Computed values

Compound & Space group & System & Theory & Remark & Result & measured \\
\hline
WGeO₄ & I4₁md, No. 109 & - & PET-OMAD-S (machine-learned potential) & doubtful: the cell and its end members may not have kept one structure & energy relative to the composition-weighted average of GeO₂ and WO₂ in their P42/mnm forms 109.8 meV atom⁻¹ & - \\
Sn₂Ge₃Se₆ & C2, No. 5 & - & r²SCAN+SOC & - & N(E) within ~0.4 eV of EF 0.306 states/eV per atom & - \\
In2AlBAs4 & Amm2 & - & PET-OMAD-S (machine-learned potential) & without LO-TO splitting & highest-frequency Γ mode without LO–TO splitting 531 1/cm & - \\
RuOI₂ & Immm, No. 71 & - & rVV10 & without LO-TO splitting & highest-frequency Γ mode without LO–TO splitting 686 1/cm & - \\
Ga4BAs3Sb2 & Cm & - & GGA-PBEsol & doubtful: the gap is so narrow that the bands may be inverted & average electron effective mass 0.19 m_0 & - \\
BaRhCu2 & R3m & - & SCAN & doubtful: it includes the strain energy of another functional's geometry & formation energy -0.1 eV per atom & - \\
PtNiGeSi & Pmm2, No. 25 & at 5 gigapascals & SOGGA & - & atomic volume 13 Å^3/atom & - \\
Cd₆ZnS₂Se₅ & R3m, No. 160 & - & r²SCAN & - & harmonic mean of the directional hole effective masses 0.299 m_0 & - \\
InMg₅ & P4/mmm, No. 123 & - & r²SCAN & - & N(E) within ~0.2 eV of EF 0.381 states/eV per atom; intraband plasma frequency ωp (isotropic average) 7.801 eV; ħω_p,ab 8.053 eV; bare c-axis plasma frequency ωp,c 7.268 eV; orientation-averaged ρλ product 9.632 10⁻¹⁶ Ω m²; ρλ perpendicular to the c-axis 9.210 10⁻¹⁶ Ω m² & - \\
Mg₃Ta₂NbPt₆ & Cmmm, No. 65 & - & r²SCAN & - & atomic volume 16 Å^3/atom & - \\
LaPdIn₂Si & Imm2, No. 44 & - & GGA-PBEsol & without LO-TO splitting & highest-frequency Γ mode without LO–TO splitting 327 1/cm & - \\
RuPt₂AuAl₂ & P4̄m2, No. 115 & - & mBEEF & - & formation energy -0.3 eV per atom & - \\
AuSnSb & P3m1 & at 3 GPa & GGA-PBEsol & - & N(E) within ~0.2 eV of EF 0.419 states/eV per atom; Fermi velocity averaged over the Fermi surface 11.59 10⁵ m/s & - \\
InGaB2P4 & Amm2 & - & HSE06 & - & atomic volume 17 Å^3/atom & - \\
MgScTiCSn & Pmmm & - & GGA-PBEsol & - & N(E) within ~0.2 eV of EF 0.586 states/eV per atom; Hill-averaged shear modulus GH 83.61 GPa; polycrystalline Young's modulus (Hill) 200.7 GPa; Hill-averaged Poisson ratio 0.200; speed of sound (longitudinal, polycrystalline) 6.681 km s⁻¹; transverse sound velocity vt of the polycrystalline aggregate 4.091 km s⁻¹ & - \\
PtZn & P4/nmm, No. 129 & - & r²SCAN+SOC & - & calculated VBM–CBM gap 0.0 eV & - \\
RuNbCN & Amm2, No. 38 & - & PET-OMat-S (machine-learned potential) & - & atomic volume 11 Å^3/atom & - \\
La₃PS₂ & Immm, No. 71 & - & MS1 & - & formation energy -2.1 eV per atom & - \\
Ca₄Cu₄As₂BiSb & Imm2, No. 44 & - & r²SCAN & doubtful: the cell and its end members may not have kept one structure & energy relative to the composition-weighted average of Ca₂Cu₂AsSb and Ca₂Cu₂AsBi in their P6̄m2 forms -0.462 meV atom⁻¹ & - \\
SnGe₃C₂ & Cm, No. 8 & at 8 gigapascals & GGA-PBEsol & - & lowest Γ-point phonon frequency excluding acoustic modes (imaginary reported as negative) 68.78 1/cm & - \\
TiNi₂Pt₂ & C2/m, No. 12 & - & GGA-PBEsol & - & compression modulus 238 GPa & - \\
PbMg3SSe3 & Pmm2 & - & PET-OMat-S (machine-learned potential) & - & Hill-averaged shear modulus GH 6.68 GPa; polycrystalline Young's modulus (Hill) 18.99 GPa; Hill-averaged Poisson ratio 0.421; speed of sound (longitudinal, polycrystalline) 3.518 km s⁻¹; transverse sound velocity vt of the polycrystalline aggregate 1.297 km s⁻¹; Debye temperature from elastic wave velocities 143.2 K & - \\
CuC2NH2Br & P-1 & +1.2% biaxial strain in the (010) plane & r²SCAN+D3(BJ) & - & cell length a 3.832 Å; cell parameter along the b axis 6.785 Å; c 7.826 Å; D_calc 3.256 g/cc; mean nearest-neighbour distance 1.446 Å; d_min(H–first shell) 1.082 Å & CuC2NH2Br (P-1): a = 3.901, b = 6.928, c = 7.731 Å (120 K, X-ray diffraction, on the paper's own axes) \\
In₂SeS & Cm, No. 8 & under uniaxial strain of +1% in the [010] direction & r²SCAN+D3(BJ) & - & atomic volume 25 Å^3/atom & - \\
Sc₃CoAu₂ & P4/mmm, No. 123 & fixed Sc₃CoPd₂ cell & GGA-PBEsol & - & lowest Γ-point phonon frequency excluding acoustic modes (imaginary reported as negative) 59.43 1/cm & - \\
W3Mo & Cmmm & on the lattice of W3Cr & HSE06 & without LO-TO splitting & highest-frequency Γ mode without LO–TO splitting 289 1/cm & - \\
hexagonal LiO & P6₃/mmc, No. 194 & under biaxial strain of +1.6% in the (0001) plane, other dimensions fixed & GGA-PBEsol & - & elastic strain energy 2.204 meV atom⁻¹; average in-plane normal stress (+ tensile, − compressive) 3.469 GPa & - \\
CdAl₂O₄ & P4̄2m, No. 111 & - & MS2 & - & average electron effective mass 0.35 m_0 & - \\
SrAgNiZn & R3m, No. 160 & - & HSE06 & doubtful: it includes the strain energy of another functional's geometry & formation energy -0.1 eV per atom & - \\
MgCdZnTe₃ & Cm, No. 8 & - & GGA-PBEsol & without LO-TO splitting & highest-frequency Γ mode without LO–TO splitting 255 1/cm & - \\
Ta₃CrMo₂ & P4/mmm, No. 123 & - & r²SCAN & - & D_calc 13.62 g/cc; mean nearest-neighbour distance 2.739 Å; cell length a 3.176 Å; c 9.510 Å; ⟨dNN⟩ (Cr site, 8-fold coordination) 2.710 Å & - \\
GaMg₂Ge & R3m, No. 160 & - & PET-OMat-S (machine-learned potential) & - & Hill-averaged shear modulus GH 7.47 GPa; polycrystalline Young's modulus (Hill) 21.16 GPa; elastic stiffness coefficient c11 63.93 GPa; elastic stiffness coefficient c12 36.44 GPa; elastic stiffness coefficient c13 34.09 GPa; elastic stiffness coefficient c33 48.61 GPa & - \\